Simulation summary

TaWRu₄Pt₂ intermetallic [I4/mmm, No. 139]; r²SCAN+rVV10; calculated VBM–CBM gap 0.00 eV
thortveitite-type In₂Ge₂O₇, +1.5% (001) biaxial strain, out-of-plane dimension fixed; HSE06; calculated VBM–CBM gap 3.62 eV [lab value: unstrained In2Ge2O7 (C2/m): band gap = 4.43 eV]
Y₄Au₃Cd intermetallic [P4/mmm, No. 123]; HSE06; calculated VBM–CBM gap 0.00 eV
YInF4 [C2/c]; DD-RSH-CAM; calculated VBM–CBM gap 4.92 eV
NiPtBr₆ (nickel platinum bromide) [R3̄, No. 148]; r²SCANh (remark: not the ground state); calculated VBM–CBM gap 1.46 eV
NbP2 [C2/m], +1% biaxial strain in the (001) plane; HSE06; calculated VBM–CBM gap 0.00 eV
Ga4BSb5 [I-4]; AM05; calculated VBM–CBM gap 0.52 eV
CaNi₂Cd intermetallic [R3̄m, No. 166], constrained to the BaNi₂Cd lattice; PBEsol; calculated VBM–CBM gap 0.00 eV
Rb₂ZrCl₂Br₄ [C2/m, No. 12], constrained to the Rb₂TiCl₂Br₄ lattice; HSE06; calculated VBM–CBM gap 3.99 eV
Ba₄AsTe₂I [I4/mmm, No. 139], constrained to the Ba₄SbTe₂I lattice; PBE0+SOC; calculated VBM–CBM gap 2.03 eV
LaHCl₂ [R3m, No. 160]; M08-SO; calculated VBM–CBM gap 7.98 eV
CdLa₃O (cadmium lanthanum oxide) [Pm3̄m, No. 221], +2% uniaxial deformation along [110]; PBEsol; calculated VBM–CBM gap 0.00 eV
ZrNb₃C₂P₂ [P3m1, No. 156], constrained to the TiNb₃C₂P₂ lattice; r2SCAN; calculated VBM–CBM gap 0.00 eV
Na₃ScP₂O₈ [C2/m, No. 12]; BLYP; calculated VBM–CBM gap 4.27 eV
YScAs₂ (yttrium scandium arsenide) [R3̄m, No. 166]; PBEsol; calculated VBM–CBM gap 0.00 eV
Y₂SnSe₄ (yttrium tin selenide) [C2/m, No. 12]; HISS+SOC; calculated VBM–CBM gap 1.46 eV
NaLiCdTiO₄ [I4̄, No. 82], (001) plane strained biaxially by +3%; LDA; calculated VBM–CBM gap 2.75 eV
Ca₂Na₂SeTeF₂ [P4mm, No. 99]; r²SCAN+rVV10; calculated VBM–CBM gap 2.13 eV
AlN (aluminum nitride) [P4₂/mnm, No. 136], (110) plane strained biaxially by +2%; LDA; calculated VBM–CBM gap 3.87 eV [lab value: unstrained AlN (phase not stated): band gap = 6.28 eV (5 K, direct, optical absorption)]
α-AgGaO₂, sheared by +4.5% between the [112̄0] and [0001] axes; DD-PBE0; calculated VBM–CBM gap 2.14 eV [lab value: unstrained AgGaO2 (3-layer polytype, R-3m): band gap = 2.5 eV (powder, diffuse reflectance)]
Mg₂ScWSO₅ [P1, No. 1]; SCAN+rVV10; calculated VBM–CBM gap 0.00 eV
SrTiPt₂Ga intermetallic [I4̄m2, No. 119], (001) plane strained biaxially by -1.5%; r2SCAN; calculated VBM–CBM gap 0.00 eV
ZrS₂ (zirconium sulfide) [P6₃mc, No. 186], -4.5% (0001) biaxial strain, out-of-plane dimension fixed; HSE06+D3; calculated VBM–CBM gap 1.28 eV [lab value: unstrained ZrS2 (phase not stated): band gap = 1.68 eV (indirect)]
Sc₂ZrN₃ (scandium zirconium nitride) [Immm, No. 71], -1.5% uniaxial deformation along [010]; HSE06; calculated VBM–CBM gap 0.00 eV